First-principles data

1. LiH (Fm-3m), (100) surface: r²SCAN ionization potential 4.3 eV
2. BeGeAsP (Cc), (010) slab: r²SCAN ionization potential 5.4 eV
3. Bi3SbS6 (P21/m), (10-2) surface: r²SCAN ionization potential 5.5 eV
4. Cs$_{2}$K$_{4}$Zn$_{2}$O$_{5}$ (P4$_{2}$/mnm), (101) slab: r²SCAN ionization potential 2.4 eV
5. K2NiF4-type Ca$_{2}$SiO$_{4}$, (001) slab: r2SCAN+U ionization potential 4.1 eV
6. alpha-BaZn2As2 (Pnma), (010) surface: r2SCAN+rVV10 ionization potential 3.8 eV
7. Ge$_{2}$SiSe$_{6}$ (I-42d), (110) slab: r2SCAN+rVV10 ionization potential 5.8 eV
8. ZnBeSe$_{2}$ (I-42d), (102) slab: r2SCAN+rVV10 ionization potential 6.1 eV
9. PbBi$_{2}$S$_{4}$ (R-3m), (0001) slab: r2SCAN+rVV10 ionization potential 6.6 eV
10. Ba$_{2}$HfTiO$_{6}$ (Fm-3m), (100) slab: r2SCAN+rVV10 ionization potential 4.0 eV
11. orthorhombic SnSe (Pnma), (100) slab: r2SCAN+rVV10 ionization potential 4.7 eV [expt.: ionisation energy 4.92 eV (orthorhombic (GeS-type, Pnma), (100) face, XPS secondary cut-off)]
12. Tl$_{2}$SeS (Fmmm), (001) slab: r2SCAN+rVV10 ionization potential 4.5 eV
13. AgHgBr3 (P21/m), (10-1) surface: r2SCAN+D4 ionization potential 6.2 eV
14. Sr$_{2}$V$_{3}$O$_{9}$ (Cc), (010) slab: r2SCAN+U+rVV10 ionization potential 5.6 eV
15. Ba$_{3}$Al$_{2}$P$_{4}$ (Pnma), (101) slab: r²SCAN ionization potential 2.6 eV
16. wurtzite-derived Mg$_{2}$SbN$_{3}$, (100) slab: r²SCAN ionization potential 5.1 eV
17. As$_{2}$Te$_{3}$ (P2$_{1}$/m), (001) slab: r2SCAN+rVV10 ionization potential 5.0 eV
18. BiNbO$_{4}$ (P-1), (001) slab: r²SCAN ionization potential 7.0 eV
19. Bi$_{2}$In$_{4}$Se$_{9}$ (P2$_{1}$/m), (101) slab: r2SCAN+rVV10 ionization potential 5.2 eV
20. Ag$_{2}$HgGeSe$_{3}$S (Pmn2$_{1}$), (010) slab: r2SCAN+rVV10 ionization potential 5.4 eV
21. MgGa2GeN4 (Pmn21), (110) surface: r²SCAN ionization potential 5.3 eV
22. Ga$_{2}$AlN$_{3}$ (Imm2), (010) slab: r²SCAN ionization potential 6.0 eV
23. Lu$_{16}$O$_{16}$TeSe$_{7}$ (C2/m), (40-1) slab: r²SCAN ionization potential 4.8 eV
24. BaGaAlSe$_{4}$ (P4/nbm), (100) slab: r2SCAN+rVV10 ionization potential 6.2 eV